Computed values

Within r²SCAN+U, Fe₉Ga₇O₂₄ (No. 1) is found to have a largest atomic moment of 3.92 μB, a magnetisation of 0.00 T and a lead of parallel spins over the best other order of -141 meV per magnetic atom.
TiNbN2 (P4/mmm) was studied in r²SCAN, where its contrast of the reflectance between polarisations at 633 nm equals 1 points and its redness a* less yellowness b* equals -13.9.
Nb₄GeC₂ (No. 63) was studied in r²SCAN, where its density equals 7.98 g/cm³, its energy above competing phases equals 52 meV/atom, its cohesive energy equals 7.01 eV/atom and its states at Fermi level equals 0.37 per eV per atom.
Within r²SCAN, InGaAsP (112̄0) (No. 160) is found to have an ionization energy of 5.1 eV.
HgIn₂S₄ thiospinel was studied in Boltzmann equation in r²SCAN, where its share of the lattice thermal conductivity that is tunnelling between modes at 300 K by the Boltzmann equation in r2SCAN equals 17.25 %, its ratio of the best direction's lattice thermal conductivity to the worst's at 300 K by the Boltzmann equation in r2SCAN equals 1.00, its lattice thermal conductivity in its worst direction at 300 K by the Boltzmann equation in r2SCAN equals 1.59 W/(m K), its mean width of the phonons, as a share of their frequency, at 300 K by the Boltzmann equation in r2SCAN equals 3.86 % and its mean lattice thermal conductivity in r2SCAN at 300 K equals 1.59 W/(m K).
Al₂Si₂O₇ (No. 15) (temperature: 300) was studied in Boltzmann equation in the hybrid HSE06, where its mean lattice thermal conductivity at 300 K by the Boltzmann equation in HSE06 equals 21.69 W/(m K), its lattice thermal conductivity in its worst direction at 300 K by the Boltzmann equation in HSE06 equals 20.47 W/(m K), its ratio of the best direction's lattice thermal conductivity to the worst's at 300 K by the Boltzmann equation in HSE06 equals 1.15, its mean width of the phonons, as a share of their frequency, at 300 K by the Boltzmann equation in HSE06 equals 0.75 % and its share of the lattice thermal conductivity that is tunnelling between modes at 300 K by the Boltzmann equation in HSE06 equals 2.55 %.
Within r²SCAN, Sr₂Ta₂O₇ (No. 63) is found to have a net moment of 0.0 μB/atom.
CoTi₄S₈ (No. 12) was studied in r²SCAN, for the best-conducting or the mean polarisation (remark: above a zero of ε1 at 0.59 eV that is too damped to count), where its energy of the lowest plasmon for the best-conducting or the mean polarisation equals 20.98 eV.
KAsO₃ (No. 19) was studied in HSE06+D3, where its energy of formation equals -1.6 eV/atom.
SrNiAl4 (Pmma) was studied in r²SCAN, where its volume equals 19 Å³/atom.
Within r²SCAN+rVV10, BiIn₂Te₃ (103) (No. 71) is found to have a work function of 4.3 eV.
Within r²SCAN+rVV10, SrPt₃O₆ (No. 65) is found to have a shear modulus of 63 GPa and a Young's modulus of 172 GPa.
Within r²SCAN, NdFe₂Ge₂ (No. 139) is found to have an energy of formation of -0.5 eV/atom.
Within HISS, ordered Cd₀.₇₅Zn₀.₂₅S (No. 121) is found to have a calculated band gap by HISS of 2.80 eV and a calculated excess of the least direct gap over the band gap by HISS of 0.00 eV.
Within r²SCAN, Nb₄MoMn (203) (No. 123) (no spin) is found to have a work function of 4.0 eV.
Within r²SCAN+rVV10, MgZnTeS (No. 156) is found to have a lattice thermal conductivity in its best direction at 300 K by the Boltzmann equation in r2SCAN of 17.62 W/(m K).
Within r²SCAN, CaMn₂Ge₂ (104) (No. 139) is found to have a surface energy of 1.1 J/m2.
Within PBE0, K2Cd2Ge2O7 (P-31m) is found to have a calculated band gap of 4.4 eV.
Within r²SCAN+rVV10, Pb₂IClF₂ (001) (No. 129) is found to have a surface energy of 0.1 J/m2.
Within Boltzmann equation in the hybrid HSE06, Kurrol's salt (NaPO₃) (No. 14) (temperature: 300) is found to have a mean lattice thermal conductivity at 300 K by the Boltzmann equation in HSE06 of 1.02 W/(m K), a lattice thermal conductivity in its worst direction at 300 K by the Boltzmann equation in HSE06 of 0.73 W/(m K), a ratio of the best direction's lattice thermal conductivity to the worst's at 300 K by the Boltzmann equation in HSE06 of 1.99, a mean width of the phonons, as a share of their frequency, at 300 K by the Boltzmann equation in HSE06 of 7.80 % and a share of the lattice thermal conductivity that is tunnelling between modes at 300 K by the Boltzmann equation in HSE06 of 44.63 %.
Ta₃MoSe₈ (No. 6) was studied in optB86b-vdW, where its volume equals 22 Å³/atom.
CaYZn₁₀ (No. 47) was studied in r²SCAN, quasi-harmonic to first order, where its mean linear thermal expansion at 300 K by r2SCAN equals 18.7 10⁻⁶/K, its mean Grüneisen parameter at 300 K by r2SCAN equals 1.86 and its thermal pressure coefficient at 300 K by r2SCAN equals 4.42 MPa/K.
Measurements on ZnTe (F-43m) find a volume of 28.08 Å³/atom (diffraction). ZnTe was studied in r²SCAN+rVV10, where its volume equals 28 Å³/atom.
As measured, SrGa2As2 (P2/m) has a density of 5.175 g/cm³ (monoclinic, 200 K, X-ray density). SrGa₂As₂ (No. 10) was studied in r²SCAN, where its density equals 5.14 g/cm³, its energy above competing phases equals -22 meV/atom and its cohesive energy equals 3.42 eV/atom.
Hf4SiN2 (Cmcm) was studied in r²SCAN, where its energy of formation equals -1.4 eV/atom.
Bi₃W₂SbO₁₂ (No. 1) was studied in AMSET without the carriers' screening of phonons (r²SCAN's bands fitted to HSE06's, with spin-orbit coupling), where its share of polar phonons in the pure crystal's scattering of electrons at 900 K equals 92 %, its ratio of the best axis's peak power factor with electrons at 900 K by AMSET to the worst axis's at that doping equals 78.5, its peak power factor with electrons at 900 K by AMSET along the best axis equals 4.9 μW/(cm K²), its conductivity with 10¹⁹ electrons per cm³ at 900 K by AMSET equals 2 S/cm and its mobility with 10¹⁹ electrons per cm³ at 900 K by AMSET equals 1 cm²/(V s).
CrAsS₃ (No. 12) was studied in r²SCAN+rVV10, where its barrier to sliding equals 4.68 meV/Å² and its barrier to sliding, at the harder gap if there are two equals 4.68 meV/Å².
Within r²SCAN, C14 WBe₂ (No. 194) is found to have a bulk modulus of 228 GPa.
CaCu₃Ga₂ (112̄0) (No. 191) was studied in r²SCAN, where its surface energy equals 1.1 J/m2.
SiSe₂ (No. 137) was studied in full matrix elements in PBEsol, on HSE06's bands, where its hole mobility from full matrix elements equals 19 cm²/(V s).
La₂GaN₃ (No. 15) was studied in r²SCAN+rVV10, where its volume equals 15 Å³/atom.
Within r²SCAN, Ag₂O₃ (No. 43) is found to have an electronic permittivity by r2SCAN of 11.36.